Simulation summary

MACE-MPA-0 (machine-learned potential) gives GeSb2Se2Te2 (space group I-4m2) (at 1 GPa) a volume per atom of 28.2 Å³/atom.

GFN1-xTB (tight binding) gives TiMoS3 (space group P2_1/m) (-0.75% equibiaxial strain in (001)) (remark: doubtful: it relaxed to a cell whose proportions differ from the given one's by over 8%) a volume per atom of 18.2 Å³/atom.

revPBE predicts that fcc Ti has a volume per atom of 17.8 Å³/atom. Experiment gives Ti (P63/mmc) a volume of 17.66 Å³/atom (diffraction).

Tersoff (force field) gives GeSi5 (space group C2/m) (+2.4% equibiaxial strain in (100)) a volume per atom of 21.1 Å³/atom.

MACE-MPA-0 (machine-learned potential) gives RbFeCl3 (space group P6_3/mmc) (+1% equibiaxial strain in (0001)) a volume per atom of 26.8 Å³/atom.

PET-OMat-S (machine-learned potential) gives CoNi3O4 (space group P2/m) (uniaxially strained by +0.75% along [100]) a volume per atom of 9.6 Å³/atom.

PET-OMat-S (machine-learned potential) gives NiMnSb (space group I-4m2) (remark: not the ground state) a volume per atom of 17.2 Å³/atom. As measured, NiMnSb (F-43m) has a volume of 17.35 Å³/atom (diffraction).

DFT (LDA) gives Sr2HfZrS2O4 (space group I4/m) a volume per atom of 16.3 Å³/atom.

SevenNet-0 (machine-learned potential) predicts that LaPd2Ge2 (space group I4/mmm) (+2% uniaxial strain along [100]) has a volume per atom of 20.0 Å³/atom.

DFT-PBEsol predicts that Ru2Ga3 (space group P6_3/mmc) has a volume per atom of 15.3 Å³/atom.

PET-OMAD-S+D3(BJ) (machine-learned potential) gives CaSn2ZnO4 (space group I4mm) (-1% equibiaxial strain in (001)) a volume per atom of 16.5 Å³/atom.

PBE+D3(BJ) gives HfSSe (space group R3m) a volume per atom of 22.8 Å³/atom.

PET-MAD-S 1.6 (machine-learned potential) predicts that Ba2SrWO6 (space group R-3) has a volume per atom of 15.8 Å³/atom.

PET-MAD-S 1.6 (machine-learned potential) predicts that NaCl-type ZrAs has a volume per atom of 20.4 Å³/atom. Experimentally, ZrAs (P63/mmc) has a volume of 20.16 Å³/atom (diffraction).

Stillinger-Weber (force field) gives Zn2Hg2SeTe3 (space group Pmm2) a volume per atom of 29.4 Å³/atom.

DFT-PBEsol predicts that InGa3Al2P6 (space group P-4m2) (-2% equibiaxial strain in (110)) has a volume per atom of 20.6 Å³/atom.